First-principles data

Calculations on NbU3Sb5 (P63/mcm, hexagonal) with r2SCAN+rVV10 yield a volume per atom of 25 Å3/atom.

With r2SCAN+rVV10, we obtain for AlCaRbF6 (F-43m, cubic) a volume per atom of 15 Å3/atom.

Calculations on Ga2Zn2Sm (I4/mmm, tetragonal) with r2SCAN yield a volume per atom of 18 Å3/atom.

Calculations on OsCs2O4F2 (Imm2, orthorhombic) with r2SCAN+rVV10 yield a volume per atom of 20 Å3/atom.

Experimentally, Y3Si2O8Cl (Pnma) has a volume of 13.45 Å³/atom (diffraction). Calculations on Y3Si2O8Cl (Pnma, orthorhombic) with r2SCAN yield a volume per atom of 13 Å3/atom.

Calculations on Co2Mg3H12 (P-3, trigonal) (treated as non-magnetic) with r2SCAN yield a volume per atom of 7 Å3/atom.

Calculations on IrCuS4 (P21/c, monoclinic) with r2SCAN yield a volume per atom of 16 Å3/atom.

Calculations on ScPdAl (Pnma) with r2SCAN yield a volume per atom of 18 Å3/atom.

With r2SCAN+rVV10, we obtain for zinc silicon phosphide (P-4m2, tetragonal) a volume per atom of 19 Å3/atom.

With r2SCAN, we obtain for OsMn3 (Cmcm, orthorhombic) a volume per atom of 14 Å3/atom.

With r2SCAN, we obtain for MoMg2BaO6 (P-1, triclinic) a volume per atom of 15 Å3/atom.

Calculations on Mn3Li3GeAs2 (P-62m, hexagonal) with r2SCAN yield a volume per atom of 16 Å3/atom.

Calculations on LiBSe2 (I-42d, tetragonal) with r2SCAN yield a volume per atom of 18 Å3/atom.

Calculations on CrCo3AgSe5 (Cm, monoclinic) with r2SCAN yield a volume per atom of 22 Å3/atom.

With PBE0, we obtain for Lu4B2O9 (Cm, monoclinic) a volume per atom of 12 Å3/atom.

Measurements on HgIn2S4 (Fd-3m) find a volume of 22.57 Å³/atom (diffraction). With r2SCAN, we obtain for mercury indium sulfide (P-42c, tetragonal) a volume per atom of 26 Å3/atom.